{"compound": "Na3Ba2CaP2Sb", "space_group": "Amm2", "method": "r²SCAN", "average distance from Ca to its 15 nearest neighbors [Å]": 3.619}
{"compound": "orthorhombic La₃SnO₂", "space_group": "Fmmm", "method": "r²SCAN", "electronic density of states near the Fermi level (within about 0.4 eV) [states/eV per atom]": 0.404}
{"compound": "monoclinic MgCd₂BiClI₂", "space_group": "Pm", "method": "MACE-MPA-0 (machine-learned potential)", "minimum optical phonon frequency ω_min at the Γ point (imaginary modes negative) [cm⁻¹]": 23.93}
{"compound": "orthorhombic aluminium tetraoxycarbide", "space_group": "Cmc2₁", "method": "r²SCAN", "cell length a [Å]": 5.738, "lattice parameter b [Å]": 8.538, "unit-cell parameter c [Å]": 9.095, "crystal density [g/cm^3]": 2.742, "nearest-neighbor distance averaged over all atoms [Å]": 1.799, "average distance from Al to its 4 nearest neighbors [Å]": 1.837, "expt.": "a = 5.76, b = 8.537, c = 9.121 Å (diffraction, on the paper's own axes)"}
{"compound": "Ba2SrGa2AsP3", "space_group": "Cm", "method": "SevenNet-0 (machine-learned potential)", "G_VRH [GPa]": 14.74, "Young's modulus (Voigt–Reuss–Hill average) [GPa]": 38.71, "ν_H": 0.313, "longitudinal sound velocity v_l (polycrystalline) [km s⁻¹]": 3.444, "polycrystalline transverse sound velocity [km s⁻¹]": 1.796, "Debye temperature (elastic) [K]": 199.3}
{"compound": "tetragonal WPd₃", "space_group": "I4/mmm", "method": "GGA-PBEsol", "remark": "without LO-TO splitting", "top zone-centre optical mode [cm⁻¹]": 230}
{"compound": "monoclinic Mg₃ZnO₄", "space_group": "C2/m", "system": "at 6 GPa", "method": "r²SCAN", "orientation-averaged phonon thermal conductivity at room temperature [W/(m·K)]": 19.39, "average lattice thermal conductivity of the isotopically pure crystal at room temperature [W/(m·K)]": 20.52}
{"compound": "rhombohedral Zr₂VFe₃", "space_group": "R-3m", "system": "at 16 GPa", "method": "r²SCAN+rVV10", "remark": "doubtful", "atomic volume [A^3/atom]": 14}
{"compound": "orthorhombic MgSiAsP", "space_group": "I2₁2₁2₁", "method": "WC", "energy of mixing ΔE_mix (reference states: MgSiP₂ and MgSiAs₂, both in space group I-42d) [meV atom⁻¹]": 4.097}
{"compound": "rhombohedral CdAl₄As₄S", "space_group": "R3m", "method": "HSE", "computed lowest direct band-gap energy E_dir [eV]": 2.391, "hole effective mass (harmonic mean over directions) [mₑ]": 0.323}
{"compound": "trigonal Sn₄TiS₄Se₆", "space_group": "P3m1", "system": "(0001) in-plane biaxial strain of +2.25%, no out-of-plane cell relaxation", "method": "SevenNet-l3i5+D3(BJ) (machine-learned potential)", "remark": "without LO-TO splitting", "top zone-centre optical mode [cm⁻¹]": 299}
{"compound": "orthorhombic Be₄Se₃S", "space_group": "Amm2", "method": "r²SCAN+D3(BJ)", "minimum optical phonon frequency ω_min at the Γ point (imaginary modes negative) [cm⁻¹]": 42.12, "mean electronic dielectric constant ε_∞": 5.238, "directionally averaged long-wavelength refractive index": 2.289}